First-principles data

Sc2CuSe4 (I41/amd), Br substituting for Se, 1 in 16 by r²SCAN -> substitutional energy -1.19 eV
monoclinic Ir₃Ru₃W₂ (Pm, #6), neutral Ir monovacancy (VIr) (site 2 of 3), 32-atom supercell, referenced to the pure elements by r²SCAN -> E_form 3.66 eV
GaMo₂C MAX phase, substitutional Br impurity at the C site (BrC), 1/8 substitution by rev-vdW-DF2 -> density of states within about 0.4 eV of the Fermi energy 0.568 states/eV per atom
(110)-oriented tetragonal CsClF surface (I4/mmm, #139), 9.0 Å thick film by SOGGA (remark: doubtful: it includes the strain energy of another functional's geometry) -> γ_surf 0.11 J m⁻²
B2 PdMn (Pm3̄m, #221), substitutional Cd impurity at the Pd site (CdPd), 1/16 substitution by GGA-PBEsol (remark: not the ground state) -> substitutional energy 0.97 eV
AgCd2AlS4 (I-42m), Hg substituting for Al, 1 in 4 by GGA-PBEsol -> substitutional energy 3.40 eV
trigonal silver aluminium sulfide (AgAlS₂) (P3m1, #156) by GGA-PBEsol -> optical absorption threshold at 10 per micron 2.704 eV, reflectance R at λ = 589 nm 29.20 %, real refractive index (589 nm) 3.348, Im(ñ) at 589 nm 0.111, real refractive index (193 nm) 2.516, Im(ñ) at 193 nm 2.106 [experimental value: AgAlS2 (chalcopyrite, I-42d): refractive index = 2.3]
hexagonal potassium chromite (KCrO₂) (P6₃/mmc, #194), neutral O monovacancy (VO), 32 atoms/cell by r²SCAN (remark: not the ground state) -> net spin magnetisation per cell 24 μ_B, maximum site-projected spin moment 2.631 μ_B
Ti2FePtSb2 (I-42d) by GGA-PBEsol (remark: doubtful) -> average electron effective mass 0.65 m_0
U2Ru2Sn (P4/mbm) by r²SCAN -> lattice parameter along the a axis 7.527 Å, c 3.466 Å [experimental value: a = 7.482 Å (X-ray diffraction)]
hexagonal Cu₂Pt₃Ba (P6/mmm, #191), neutral Cu monovacancy (VCu), 36-atom supercell, referenced to the pure elements by r2SCAN+SOC (remark: doubtful: it includes the strain energy of another functional's geometry) -> E_form 0.93 eV
tetragonal BiBa₇Sb₂O₂ (I4/mmm, #139), neutral O monovacancy (VO), 24-atom supercell, referenced to the pure elements by MACE-MPA-0 (machine-learned potential) -> E_form 6.01 eV
beta-TaNO, substitutional Lu impurity at the Ta site (LuTa), 6.25% Lu doping by RS-DDH -> theoretical largest gap near E_F 1.868 eV, theoretical energy gap between occupied and unoccupied states 0.477 eV, net spin magnetisation per cell 2 μ_B, maximum site-projected spin moment 0.457 μ_B [experimental value: undoped TaNO (P21/c): band gap = 2.4 eV]
12H-cadmium(II) iodide (P3̄m1, #164), ultrathin sheet, 3 monolayers by r2SCAN+D3(BJ) -> ionization energy 6.61 eV
orthorhombic MgP₂ (Pna2₁, #33), substitutional Se impurity at the P site (SeP) (site 2 of 2), 1/16 substitution by GGA-PBEsol -> substitutional energy 0.52 eV
lead sesquioxide (Pb₂O₃), slab cut parallel to the (001) plane, thickness ≈ 9 Å by HSE -> theoretical band-gap energy 1.60 eV